Simulation summary

Cr$_4$AlSnC$_2$ (P$\bar{6}$m2) (-2.4% biaxial strain in the (0001) plane) was studied in PBE+D2, where its density of states within about 0.2 eV of the Fermi energy equals 0.870 states/eV per atom, its spin polarisation in the vicinity of the Fermi level equals -8.29 % and its maximum local spin moment equals 0.377 μB. δ-hafnium nitride was studied in GGA-PBE, where its density of states within about 0.2 eV of the Fermi energy equals 0.312 states/eV per atom, its average v$_F$ equals 10.66 10⁵ m/s, its G$_{VRH}$ equals 154.6 GPa, its isotropic Young's modulus in the Voigt–Reuss–Hill (VRH) scheme equals 389.5 GPa, its C$_{11}$ equals 585.5 GPa and its C$_{12}$ equals 112.7 GPa. When it is measured, the shear modulus is 141 GPa (isotropic average), the Young's modulus is 464 GPa (NaCl type), the C11 is 679 GPa (295 K, neutron scattering) and the C12 is 119 GPa (295 K, neutron scattering). GdPt$_4$In (F$\bar{4}$3m) (+1.5% biaxial strain in the (001) plane, other dimensions held) was studied in rSCAN, where its density of states within about 0.2 eV of the Fermi energy equals 0.520 states/eV per atom, its spin polarisation in the vicinity of the Fermi level equals 6.12 % and its maximum local spin moment equals 6.786 μB. PbGe (F$\bar{4}$3m) was studied in LDA (VWN)+SOC, where its density of states within about 0.2 eV of the Fermi energy equals 0.176 states/eV per atom and its average v$_F$ equals 8.027 10⁵ m/s. NiMnP (P-62m) was studied in GGA-PBE, where its density of states within about 0.2 eV of the Fermi energy equals 0.619 states/eV per atom, its spin polarisation in the vicinity of the Fermi level equals -62.35 % and its maximum local spin moment equals 2.400 μB. Within WC, Ni2ReSn (Fm-3m) (at the lattice parameters of Ni2MnSn) is found to have a density of states within about 0.2 eV of the Fermi energy of 1.154 states/eV per atom, an average v$_F$ of 2.178 10⁵ m/s, a spin polarisation in the vicinity of the Fermi level of -13.32 % and a maximum local spin moment of 0.620 μB. Ti$_2$V$_2$Si$_3$Ge (Pm) (+2% uniaxial strain along [010]) was studied in r²SCAN, where its density of states within about 0.2 eV of the Fermi energy equals 0.648 states/eV per atom, its elastic strain energy equals 3.345 meV/atom and its uniaxial stress (tension positive) equals 3.712 GPa. Within GGA-PBE, hcp Al (P63/mmc) is found to have a density of states within about 0.2 eV of the Fermi energy of 0.423 states/eV per atom, an average v$_F$ of 14.81 10⁵ m/s, a G$_{VRH}$ of 21.81 GPa, an isotropic Young's modulus in the Voigt–Reuss–Hill (VRH) scheme of 59.71 GPa, a C$_{11}$ of 122.8 GPa and a C$_{12}$ of 62.32 GPa. When Al (Fm-3m) is measured, the shear modulus is 26.5 GPa (298 K) and the Young's modulus is 69 GPa (293 K). TaVS5 (I4mm) was studied in GGA-PBE, where its density of states within about 0.2 eV of the Fermi energy equals 0.595 states/eV per atom. Within GGA-PBEsol, YAl$_2$Si$_2$ (P$\bar{3}$m1) is found to have a density of states within about 0.2 eV of the Fermi energy of 0.324 states/eV per atom. MgLa$_2$BiO$_6$ (R$\bar{3}$) (at 4 GPa) was studied in r²SCAN, where its density of states within about 0.2 eV of the Fermi energy equals 0.430 states/eV per atom. Within GGA-PBEsol, MnFePdNi (P4mm) (+1.12% shear strain between [100] and [001]) is found to have a density of states within about 0.2 eV of the Fermi energy of 0.729 states/eV per atom, an average v$_F$ of 3.452 10⁵ m/s, a spin polarisation in the vicinity of the Fermi level of -50.06 %, a maximum local spin moment of 3.452 μB, an elastic strain energy of 0.524 meV/atom and a τ of 1.207 GPa. Within r²SCAN, a 2D sheet of ReSTe is found to have a density of states within about 0.2 eV of the Fermi energy of 0.908 states/eV per atom. Fe$_2$CoNi (Pmmm) was studied in LAK, where its density of states within about 0.2 eV of the Fermi energy equals 0.762 states/eV per atom, its average v$_F$ equals 3.662 10⁵ m/s, its spin polarisation in the vicinity of the Fermi level equals -69.56 % and its maximum local spin moment equals 2.894 μB. Hf$_2$TiCN$_2$ (Imm2) (on the lattice of Hf2ZrCN2) was studied in LAK, where its density of states within about 0.2 eV of the Fermi energy equals 0.330 states/eV per atom. CuBiTe$_2$ (R$\bar{3}$m) was studied in r²SCAN+rVV10, where its density of states within about 0.2 eV of the Fermi energy equals 0.262 states/eV per atom and its average v$_F$ equals 6.163 10⁵ m/s.